Calculated properties

Within r2SCAN meta-GGA, GaB4P4Sb [No. 82] is found to have an orientationally averaged effective hole mass (harmonic average) of 0.331 m0.
Within r2SCAN meta-GGA, CuSi [No. 71] (at 7.5 GPa) (remark: without LO-TO splitting) is found to have a highest phonon wavenumber at q = 0 (without LO–TO splitting) of 466 1/cm.
Within HSE06 hybrid DFT, Ti2Hf3Sc [No. 38] is found to have a density of states within about 0.4 eV of the Fermi energy of 0.588 states/eV per atom, an arithmetic mean of the Voigt and Reuss shear moduli of 64.25 GPa, a VRH Young's modulus of 159.2 GPa, a maximum zone-centre phonon frequency ω_max of the modelled cell of 248.1 1/cm, an excess enthalpy over a mechanical mixture of P-62m ScTi5 and P-62m ScHf5 of 39.56 meV atom⁻¹ and a Hill-averaged Poisson ratio of 0.239.
Within SOGGA11, SnSrF6 [No. 148] (on the lattice of BaSnF6) (remark: doubtful) is found to have a calculated minimum direct band gap of 4.933 eV.
Within PET-MAD-S 1.6 (machine-learned potential), ordered IrBiSe0.25S0.75 [No. 146] is found to have an arithmetic mean of the Voigt and Reuss shear moduli of 80.13 GPa, a VRH Young's modulus of 199.8 GPa, a maximum zone-centre phonon frequency ω_max of the modelled cell of 312.8 1/cm, an excess enthalpy over a mechanical mixture of P213 IrBiSe and P213 IrBiS of 8.087 meV atom⁻¹, a Hill-averaged Poisson ratio of 0.246 and a v_L (polycrystal) of 4.417 km/s.
Within PBE0, CoAgCuBr4 [No. 82] is found to have a calculated E_gap of 3.79 eV.
ordered PbS0.75Se0.25 [No. 59] was studied in DFT (PBEsol), where its conduction-band effective mass equals 0.38 m0.
Ru3WTi4 [No. 139] was studied in HSEsol, where its density of states within about 0.2 eV of the Fermi energy equals 0.571 states/eV per atom.
Zn5MgS6 [No. 156] was studied in r2SCAN meta-GGA, where its E_form equals -1.10 eV atom⁻¹.
Within HSE06 hybrid DFT, PtRh2Co [No. 119] (on the lattice of RuRh2Pt) (remark: doubtful: the run may have ended in a false, metastable or unconverged electronic or spin state; without LO-TO splitting) is found to have a highest phonon wavenumber at q = 0 (without LO–TO splitting) of 247 1/cm.
Ni2RhAl [P4/mmm] was studied in DFT-LDA, where its density of states within about 0.2 eV of the Fermi energy equals 1.199 states/eV per atom, its ⟨v_F⟩ equals 2.693 10⁵ m/s and its largest local spin magnetic moment μ_spin equals 0.000 μ_B.
Within PET-OMat-S (machine-learned potential), ordered In0.75Al0.25As0.5P0.5 [No. 156] is found to have a Tr(κ_L)/3 at 300 K of 22.09 W m-1 K-1, a 300 K lattice thermal conductivity (LTC) transverse to the c axis of 24.06 W m-1 K-1, a lattice thermal conductivity in the c direction at 300 K of 18.16 W m-1 K-1 and a directionally averaged lattice thermal conductivity at 300 K without isotope scattering of 22.16 W m-1 K-1.
Cd4HgS3Te2 [R3m] was studied in HSE06 hybrid DFT, where its calculated minimum direct band gap equals 0.349 eV and its orientationally averaged effective hole mass (harmonic average) equals 0.248 m0.
ordered Sn0.5Si0.5S0.5Se1.5 [No. 156] (on the lattice of SnGeSSe3) was studied in sX-LDA, where its calculated E_gap equals 0.79 eV.
ScTaO4 [C2/c] (on the lattice of LuTaO4) was studied in r2SCAN meta-GGA (remark: without LO-TO splitting), where its highest phonon wavenumber at q = 0 (without LO–TO splitting) equals 779 1/cm.
Within PET-OMat-S (machine-learned potential), ZnVNb6 [No. 139] is found to have an E_form of 0.07 eV atom⁻¹.
Within PET-OMat-S (machine-learned potential), NiHfAs [No. 194] is found to have an E_form of -0.75 eV atom⁻¹.
IrAgZn4Si2 [P-6m2] was studied in PET-OMAD-S (machine-learned potential) (remark: without LO-TO splitting), where its highest phonon wavenumber at q = 0 (without LO–TO splitting) equals 354 1/cm.
ordered Y2Al0.5Ga0.5N3 [No. 12] was studied in DFT (PBEsol), where its bulk modulus B_0 equals 176 GPa.
CaAg2Si2 [I4/mmm] was studied in DFT (PBEsol), where its density of states within about 0.2 eV of the Fermi energy equals 0.271 states/eV per atom, its direction-averaged ω_p equals 5.525 eV, its ħω_p,ab equals 5.150 eV, its ω_p ∥ c equals 6.207 eV, its orientationally averaged ρλ figure of merit equals 14.62 10⁻¹⁶ Ω m² and its (ρλ)_ab equals 16.81 10⁻¹⁶ Ω m².
Within DFT (PBEsol), AlZn2Au [No. 119] is found to have a volume of 15.1 Å^3/atom.
Within DFT (PBEsol), Sn4Au2Pd [No. 166] (+3% uniaxial strain along [0001], other dimensions held) (remark: without LO-TO splitting) is found to have a highest phonon wavenumber at q = 0 (without LO–TO splitting) of 160 1/cm.
Within DFT (PBEsol), silver aluminum sulfide [No. 115] (at 0.5 GPa) is found to have a calculated E_gap of 1.45 eV. When AgAlS2 (I-42d) at ambient pressure is measured, the band gap is 3.13 eV (single crystal, room-temperature gap).
MoGeO2 [No. 12] (on the lattice of MoSnO2) was studied in LDA+SOC, where its net magnetization equals 0.00 μ_B/atom.
Within r2SCAN meta-GGA, Ca2Ga2Al2Se3S5 [P1] is found to have a mean bond length at the Se site for 2-fold coordination of 2.396 angstrom.
Within HSE06 hybrid DFT, ordered NaGaTe0.5Se1.5 [No. 5] is found to have a lowest Γ-point phonon frequency excluding acoustic modes (imaginary reported as negative) of 50.05 1/cm.
Within r2SCAN meta-GGA, InGaZnO4 [R3m] (at 8 GPa) is found to have a volume of 11.3 Å^3/atom.
InZn2Ca [No. 123] was studied in GAM, where its density of states within about 0.2 eV of the Fermi energy equals 0.542 states/eV per atom, its arithmetic mean of the Voigt and Reuss shear moduli equals 27.57 GPa, its VRH Young's modulus equals 66.66 GPa, its elastic constant C11 equals 65.20 GPa, its elastic constant C12 equals 16.86 GPa and its elastic constant C13 equals 31.67 GPa.
Ga2CuBa [No. 166] was studied in DFT (PBEsol), where its lowest Γ-point phonon frequency excluding acoustic modes (imaginary reported as negative) equals 76.98 1/cm, its phonon-limited basal-plane resistivity at 300 K equals 27.34 micro-ohm cm, its c-axis resistivity due to electron-phonon scattering at 300 K equals 66.26 micro-ohm cm, its electron-phonon coupling constant λ equals 0.808 and its 300 K electron mean free path equals 4.649 nm.
Within HSE06 hybrid DFT, AuSiP2 [P-4m2] is found to have a calculated E_gap of 0.00 eV.
Within PBEsol+D3(BJ), Ca3SeTe2 [No. 164] (remark: doubtful: it includes the strain energy of another functional's geometry) is found to have an E_form of -1.78 eV atom⁻¹.
Within rigid-ion Morse (force field), MgZnO2 [P-4m2] (+1% biaxial strain in the (001) plane) is found to have a volume of 11.9 Å^3/atom.